First-principles data

PBEsol gives monoclinic HfNb₃Si₃Ge [Pm] (+0.5% uniaxial strain along [010]) a volume of 16 Å³/atom.
r2SCAN+SOC predicts that orthorhombic ordered Zr₀.₂₅Ti₀.₇₅N [Cmmm] has a volume of 10 Å³/atom.
PBE gives monoclinic LaAsSe₃ [P2₁/m] a volume of 26 Å³/atom.
PET-OMat-S (machine-learned potential) predicts that tetragonal Cd₇Ge [P4/mmm] has a volume of 23 Å³/atom.
PBEsol predicts that Ag6CSe [P-6m2] (at 12 GPa) has a volume of 15 Å³/atom.
PET-OMat-S (machine-learned potential) predicts that monoclinic ordered Sn₀.₂Ge₀.₈Te [Cm] (+2.4% biaxial strain in the (001) plane) has a volume of 30 Å³/atom.
rev-vdW-DF2 gives orthorhombic PdNi₅Sn₂ [Pmm2] a volume of 14 Å³/atom.
PBEsol predicts that orthorhombic MnTa [Cmmm] has a volume of 14 Å³/atom.
r2SCAN+rVV10 gives trigonal B₂NP [P-3m1] (at 2 GPa) a volume of 10 Å³/atom.
PBE+U gives rhombohedral BaFe₂Cr₂O₈ [R-3] a volume of 13 Å³/atom.
LDA predicts that tetragonal Ga₂AsBi [P-4m2] (at 1.5 GPa) has a volume of 21 Å³/atom.
PET-OMAD-S (machine-learned potential) predicts that Hf3Zr3N4 [C2/m] has a volume of 14 Å³/atom.
When Cd (P63/mmc) is measured, the volume is 21.59 Å³/atom (diffraction). r²SCAN predicts that hcp Cd has a volume of 22 Å³/atom.
PBE+D3 gives trigonal LuF₃ [P-3m1] (-3.6% uniaxial strain along [0001]) a volume of 14 Å³/atom.
PBEsol predicts that monoclinic ordered PdTe₀.₅Se₁.₅ [P2₁] (+1.6% biaxial strain in the (010) plane) has a volume of 21 Å³/atom.
r²SCAN gives rock-salt AlP [Fm-3m] a volume of 16 Å³/atom.